First-principles data

formula; symmetry; theory; computed band gap [eV]; experimental value
LiAlSe2 (lithium aluminum selenide); P-4m2; HSE12; 3.61; LiAlSe2 (Pna21): band gap 3.6 eV (powder, optical band gap)